CNNbTi (I-4m2) was studied in MS2, where its density of states within about 0.4 eV of the Fermi level equals 0.326 states/eV per atom.
Within DFT-PBEsol, the (100) surface of IrCoGeSi (P21) (18.4 Å film) is found to have a theoretical band gap of 0.0 eV.
A neutral Ti vacancy defect in a sheet of Se₆TiZr₂ (36-atom supercell, referenced to the pure elements) was studied in SevenNet-0 (machine-learned potential), where its formation energy equals 4.7 eV.
A neutral Mg-on-Zn antisite (site 2 of 2) in MgCd3Zn4O8 (P3m1) (32-atom cell) was studied in DFT-PBEsol, where its mean outward shift of the defect site's first shell of neighbours equals -0.005 Å and its largest shift of a host atom equals 0.014 Å.
Within DFT-PBE, a Zn-for-Na substitution (next to 6 Li, 1 Se and 3 Te) in Li₂Na₂SeTe (R3m) (with 12.5% zinc) (remark: doubtful) is found to have a net spin moment of the cell of 0.038 μB and a largest spin moment on one atom of 0.018 μB.
A sheet of MnBi2Te4 (R-3m) (1 layer) was studied in PBE+D3(BJ) (remark: not the ground state), where its electron affinity equals 4.0 eV.
Within DFT (LDA), the (100) AlGaN₂ surface (Pmn2₁) (6.3 Å thick film) is found to have an electron affinity of 4.0 eV.
The (100) surface of GeSiO4 (Pmn21) (4.2 Å film) was studied in DFT-PBEsol, where its mean distance to the nearest neighbour equals 1.688 Å, its distance between the film's outermost nuclei equals 4.830 Å and its shortest distance between two atoms equals 1.527 Å.
In the lab, CdF2 (fluorite, Fm-3m) shows an electron affinity of 4 eV (single crystal, photoemission yield). Within DFT-PBEsol, the (111) fluorite cadmium fluoride surface (Fm-3m) (9.3 Å thick film) is found to have an electron affinity of 5.1 eV.
Ga substituting for Cd in wurtzite CdTe (P63mc) (5.56% Ga) was studied in PBEsol0, where its net spin moment of the cell equals 0.999 μB and its largest spin moment on one atom equals 0.125 μB.
the (100) AgAl₃Cu₂ surface (C2) (6.8 Å thick film) was studied in DFT-PBEsol, where its mean distance to the nearest neighbour equals 2.605 Å, its distance between the film's outermost nuclei equals 4.904 Å and its shortest distance between two atoms equals 2.569 Å.
In the lab, bulk Bi2Se2Te (alloy, R-3m) shows a band gap of 0.25 eV (ARPES at 10-80 K). An ultrathin sheet of skippenite (Bi₂Se₂Te) (R-3m) (3-layer slab) was studied in DFT (LDA), where its theoretical smallest direct gap equals 0.532 eV.
A Sn-for-Hf substitution in epsilon-hafnium dihydride (1 out of 16) was studied in DFT (LDA), where its density of states within about 0.4 eV of the Fermi level equals 0.259 states/eV per atom.
A Sc-for-Hf substitution in cubic Laves phase HfV₂ (1 out of 8) was studied in r²SCAN+rVV10 (remark: doubtful), where its density of states within about 0.4 eV of the Fermi level equals 1.792 states/eV per atom.
Experimentally, SiSe2 (phase not stated) has a band gap of 2.4 eV. Within BLYP+D3(BJ), silicon diselenide (Ibam) is found to have a theoretical widest gap near the Fermi level of 1.685 eV and a theoretical gap between filled and empty levels of 1.685 eV.
the (010) C₃HfNbTa surface (Imm2) (6.7 Å thick film) was studied in DFT-PBEsol, where its surface energy equals 1.8 J/m2.
Within PET-OMat-S (machine-learned potential), the (100) GaMgN surface (P4/nmm) (7.9 Å thick film) is found to have a surface energy of 1.1 J/m2.
Within SCAN, CdS₃SeZn₃ (R3m) (remark: doubtful: it includes the strain energy of another functional's geometry) is found to have a formation energy of -0.8 eV/atom.
Within DFT-PBEsol, O₄VW (P2₁) is found to have a volume of 10 Å³/atom.
A neutral O vacancy defect (next to 4 Li and 1 Ti) in Li₈O₆Ti (P6₃cm) (30 atoms/cell) was studied in DFT-PBEsol, where its mean outward shift of the defect site's first shell of neighbours equals 0.080 Å and its largest shift of a host atom equals 0.145 Å.
As measured, B2CoW2 (Immm) has a = 3.177 Å (quoted experimental cell, on the paper's own axes). Within DFT-PBEsol, B₂CoW₂ (Immm) is found to have a lattice constant a of 3.164 Å, a lattice constant b of 4.528 Å, a lattice constant c of 7.048 Å, a density of 14.74 g/cm³, a mean distance to the nearest neighbour of 2.093 Å and a shortest distance between two atoms of 1.878 Å.
Within DFT-PBE, AlB2P2As (P3m1) is found to have a bulk modulus of 112 GPa.
An ultrathin sheet of S₅SeSn₂Zr was studied in DFT-PBE (remark: doubtful: it includes the strain energy of another functional's geometry), where its energy of mixing from ZrSn2S6 and ZrSn2Se6 as such sheets equals -6.504 meV/atom.
Within SevenNet-l3i5 (machine-learned potential), FeCu (P4/mmm) is found to have a volume of 12 Å³/atom.